Calculated properties

## CsTi2OSe2(001) surface [#123]
r2SCAN results
work function Φ: 1.2 eV

## alpha-Mg2V2O7
r2SCAN results
ε_elec from r2SCAN: 3.57

## spinel Mg2GeO4, Al interstitial
r2SCAN, against HSE06's band edges results
depth of the defect's deepest level from the nearer band edge: 2.20 eV

## SrSn3Se4 [#221]
HSE06 results
computed band gap: 0.0 eV

## eta-Ta2N3, F interstitial
r2SCAN results
remark: with one N atom pushed out of its site, with the framework broken
binding energy of a single interstitial F atom: 0.25 eV

## ThSn2 [Cmcm]
r2SCAN results
V/N: 29 Å3/atom
expt.: volume 27.79 Å³/atom (diffraction)

## In6S7 [#11]
r2SCAN results
bulk modulus B: 44 GPa

## Pd2SnBi [#59]
r2SCAN results
shear modulus: 25 GPa
Young modulus: 70 GPa

## LaAuBi2 [P4/nmm]
r2SCAN+rVV10 results
shear modulus: 25 GPa
Young modulus: 67 GPa

## Bi2SeS2 [#62]
r2SCAN+rVV10 results
mass density: 7.14 g/cc
formation energy ΔEcp relative to the most competing phases: 4 meV per atom
cohesion energy: 3.23 eV/atom

## KMg2Cd2As3 [#166]
r2SCAN results
bulk modulus B: 39 GPa

## AgCu7Ga8O16(011) surface [#1]
r2SCAN results
surface formation energy: 0.9 J/m^2

## Mg2Si2AsP3 [#5]
r2SCAN results
bulk modulus B: 75 GPa

## low kalsilite (KAlSiO4)
r2SCAN results
magnetic moment: 0.0 μ_B/atom

## ordered In1.5Al0.5O3 [#148], temperature: 300, carriers: electrons, doping: 19
r2SCAN's bands with HSE06's correction to the gap (with spin-orbit coupling) results
bandgap calculated with spin–orbit coupling (SOC): 3.34 eV

## Mg5CdS6 [#12]
a fit to the RPA's screening (on r2SCAN's bands) results
range-separation parameter μ: 1.29 Å⁻¹